Computed values

formula & symmetry & theory & result & expt. \\
\hline
Mg2PN3 & Cmc21 & DFT (r2SCAN) & static permittivity 9.3 & - \\
Ag2GeS3 & Cmc21 & DFT (r2SCAN) & electronic permittivity by r2SCAN 7.19 & - \\
vacancy-ordered double perovskite cesium hexabromohafnate & Fm-3m & hybrid DFT (HSE06) & calculated band gap 4.38 eV & - \\
cubic potassium hexabromohafnate (K2HfBr6) & Fm-3m & r2SCAN+rVV10 & volume 31.9 Å³ per atom & - \\
vacancy-ordered double perovskite rubidium hexachlorozirconate & - & r2SCAN+rVV10 & density 3.10 g/cm³; energy above competing phases -133 meV/atom; cohesive energy 4.07 eV/atom & density = 2.94 g/cm³ (298 K) \\
chalcopyrite AgAlS2 & I-42d & DFT (r2SCAN) & energy of formation -0.91 eV per atom & - \\
tetragonal BeIn2S4 & I-42m & a fit to the RPA's screening (on r2SCAN's bands) & inverse range of the screening 1.23 Å⁻¹ & - \\
cubic potassium hexabromotitanate(IV) (K2TiBr6) & Fm-3m & r2SCAN+rVV10 & density 3.71 g/cm³; energy above competing phases 7 meV/atom; cohesive energy 3.40 eV/atom & - \\
tetragonal Zn2GeS4 & I-42m & a fit to the RPA's screening (on r2SCAN's bands) & inverse range of the screening 1.27 Å⁻¹ & - \\
rhombohedral TlYTe2 & R-3m & DFT (r2SCAN) & electronic permittivity by r2SCAN 8.87 & - \\
Zn2PN3 & Cmc21 & DFT (r2SCAN) & energy of formation -0.55 eV per atom & - \\
rhombohedral LiBiSe2 & R-3m & DFT (r2SCAN) & volume 24.3 Å³ per atom & - \\
Heusler Co2MnSi & Fm-3m & DFT (r2SCAN) & largest atomic moment 3.08 μB; magnetisation 1.34 T; size of the spin polarisation at Fermi level 100 %; lead of parallel spins over the best other order 181.9 meV per magnetic atom & ordered moment = 3.57 μB (Heusler, for Mn), saturation magnetisation = 1.282 T (bulk) \\
rhombohedral Ca2BiBr & R-3m & r2SCAN+rVV10 & bulk modulus 28 GPa & - \\
rhombohedral Sr2SbCl & R-3m & r2SCAN+rVV10 & shear modulus 15 GPa; Young's modulus 38 GPa & - \\
rhombohedral Ca2PI & R-3m & r2SCAN+rVV10 & volume 29.2 Å³ per atom & volume = 29.75 Å³/atom (diffraction) \\